Computed values

- Co₃PtN (Pm3̄m), biaxial ε∥ = -1%, (001) plane: r2SCAN density of states within about 0.2 eV of the Fermi level 0.770 states/eV per atom, spin polarisation near the Fermi level -80.30 %, largest spin moment on one atom 1.773 μB, energy relative to the unstrained cell 2.968 meV/atom, mean in-plane stress, positive in tension -4.459 GPa
- Pd₂AuSn (Fm3̄m): HSE06 density of states within about 0.2 eV of the Fermi level 0.302 states/eV per atom, mean Fermi velocity 12.15 10⁵ m/s
- HfIr₂In (P4/mmm): vdW-DF2 density of states within about 0.2 eV of the Fermi level 0.384 states/eV per atom, mean Fermi velocity 5.607 10⁵ m/s
- Ag₂Sb (Fm3̄m): LAK density of states within about 0.2 eV of the Fermi level 0.441 states/eV per atom, mean Fermi velocity 8.071 10⁵ m/s
- ZrTiNb₂N₄ (Pmmm): MVS density of states within about 0.2 eV of the Fermi level 0.446 states/eV per atom
- MgScCu (I4mm): r²SCAN+rVV10 density of states within about 0.2 eV of the Fermi level 0.612 states/eV per atom, mean Fermi velocity 5.475 10⁵ m/s, Drude plasma energy (mean over directions) 5.464 eV, Drude plasma energy (in the basal plane) 5.446 eV, Drude plasma energy (along c) 5.498 eV, resistivity times mean free path, ρλ (mean over directions) 9.953 10⁻¹⁶ Ω m²
- Ti2AlN (P63/mmc): r2SCAN density of states within about 0.2 eV of the Fermi level 0.452 states/eV per atom
- Mn₂AlB₂ MAB phase: HSE06 density of states within about 0.2 eV of the Fermi level 0.103 states/eV per atom, spin polarisation near the Fermi level 99.22 %, largest spin moment on one atom 0.624 μB; vs experiment: ordered moment = 0.71 μB (for Mn, 1.6 K, neutron powder diffraction)
- V2SiMoC4 (P3m1), -1.5% biaxial strain in the (0001) plane, other dimensions held: PBEsol density of states within about 0.2 eV of the Fermi level 0.497 states/eV per atom, energy relative to the unstrained cell 7.349 meV/atom, mean in-plane stress, positive in tension -7.159 GPa
- CuAg (P6/mmm), cell parameters taken from CuIn: r²SCAN+D3(BJ)-ATM density of states within about 0.2 eV of the Fermi level 0.304 states/eV per atom
- Mg₂PtCu (I4/mmm), cell parameters taken from Mg₂PtPd: SCAN+rVV10 density of states within about 0.2 eV of the Fermi level 0.319 states/eV per atom, mean Fermi velocity 9.684 10⁵ m/s
- PtRuAl2 (Fm-3m): vdW-DF2 density of states within about 0.2 eV of the Fermi level 0.390 states/eV per atom, mean Fermi velocity 4.074 10⁵ m/s
- YbNi₄Zn (F4̄3m), cell parameters taken from YbNi₄Au: PBEsol (remark: doubtful) density of states within about 0.2 eV of the Fermi level 2.507 states/eV per atom, spin polarisation near the Fermi level -43.52 %
- TaRhCo (P6₃/mmc), +3% (0001) biaxial strain, out-of-plane dimension fixed: rSCAN density of states within about 0.2 eV of the Fermi level 0.989 states/eV per atom, energy relative to the unstrained cell 46.90 meV/atom, mean in-plane stress, positive in tension 17.04 GPa
- L12 Fe₃Pt (Pm3̄m), biaxial ε∥ = -1.2%, (110) plane: r²SCAN+rVV10 density of states within about 0.2 eV of the Fermi level 0.831 states/eV per atom, mean Fermi velocity 3.270 10⁵ m/s, spin polarisation near the Fermi level -73.80 %, largest spin moment on one atom 3.087 μB, energy relative to the unstrained cell -1.535 meV/atom, mean in-plane stress, positive in tension 0.273 GPa; vs experiment: unstrained Fe3Pt (Pm-3m): ordered moment = 2.7 μB (for Fe)
- In₂AlAs₃ (Cm): HSE06 density of states within about 0.2 eV of the Fermi level 0.319 states/eV per atom
- beta-FeB (Pnma): PBEsol density of states within about 0.2 eV of the Fermi level 0.787 states/eV per atom, spin polarisation near the Fermi level -77.39 %, largest spin moment on one atom 1.160 μB; vs experiment: ordered moment = 1.1 μB (for Fe, 4 K, magnetisation)
- SnPtS3Te (P3m1): rVV10 density of states within about 0.2 eV of the Fermi level 0.441 states/eV per atom
- HfRhIrSn (F4̄3m): r²SCAN-L density of states within about 0.2 eV of the Fermi level 0.782 states/eV per atom, mean Fermi velocity 3.501 10⁵ m/s
- InGa2NAs2 (Cm): PBEsol density of states within about 0.2 eV of the Fermi level 0.090 states/eV per atom, shear modulus (Hill average) 41.16 GPa, Young's modulus (Hill average) 105.7 GPa, Poisson's ratio (Hill average) 0.284, Vickers hardness (empirical estimate) 6.215 GPa, longitudinal speed of sound in a polycrystal 4.827 km/s
- D022 VAl₃, +0.8% uniaxial strain parallel to [100]: TM density of states within about 0.2 eV of the Fermi level 0.235 states/eV per atom, mean Fermi velocity 1.997 10⁵ m/s, energy relative to the unstrained cell 0.559 meV/atom, uniaxial stress, positive in tension 1.532 GPa
- TiBiS₂ (P6̄m2), [112̄0], [0001] shear strain component = +1.8%: SCAN density of states within about 0.2 eV of the Fermi level 0.275 states/eV per atom, spin polarisation near the Fermi level 7.77 %, largest spin moment on one atom 0.697 μB
- CaScTaAu₂ (I4̄m2): rSCAN density of states within about 0.2 eV of the Fermi level 1.052 states/eV per atom
- Nb₅Mo₃ (P4/mmm), at 4.5 GPa: WC density of states within about 0.2 eV of the Fermi level 0.735 states/eV per atom
- HfV₂Al₄ (I4/mmm), cell parameters taken from HfV₂Ga₄: MS-PBEl density of states within about 0.2 eV of the Fermi level 0.451 states/eV per atom
- NbPt₆Sn (P4/mmm): r2SCAN density of states within about 0.2 eV of the Fermi level 0.597 states/eV per atom
- YMo₂B₆ (P6/mmm): HSE06 density of states within about 0.2 eV of the Fermi level 0.398 states/eV per atom
- VNi₂Ag (P4/mmm): HSE06 density of states within about 0.2 eV of the Fermi level 0.589 states/eV per atom, mean Fermi velocity 4.953 10⁵ m/s
- cubic LuH₂, [001], [110] shear strain component = +3%: r2SCAN density of states within about 0.2 eV of the Fermi level 0.181 states/eV per atom, mean Fermi velocity 7.673 10⁵ m/s, Drude plasma energy (mean over directions) 5.259 eV, resistivity times mean free path, ρλ (mean over directions) 13.94 10⁻¹⁶ Ω m², energy relative to the unstrained cell 2.459 meV/atom, shear stress 2.539 GPa
- CdAgCu (I4mm): r²SCAN+D3(BJ)-ATM density of states within about 0.2 eV of the Fermi level 0.258 states/eV per atom, Drude plasma energy (mean over directions) 8.991 eV, Drude plasma energy (in the basal plane) 9.251 eV, Drude plasma energy (along c) 8.448 eV, resistivity times mean free path, ρλ (mean over directions) 8.395 10⁻¹⁶ Ω m², resistivity times mean free path, ρλ (in the basal plane) 7.980 10⁻¹⁶ Ω m²
- ZrRuCu₂ (P4/mmm): r²SCAN+SOC density of states within about 0.2 eV of the Fermi level 0.199 states/eV per atom, mean Fermi velocity 4.459 10⁵ m/s
- IrB₃ (P6̄m2): PBEsol density of states within about 0.2 eV of the Fermi level 0.393 states/eV per atom, mean Fermi velocity 5.905 10⁵ m/s, Drude plasma energy (mean over directions) 7.078 eV, Drude plasma energy (in the basal plane) 5.217 eV, Drude plasma energy (along c) 9.791 eV, resistivity times mean free path, ρλ (mean over directions) 6.755 10⁻¹⁶ Ω m²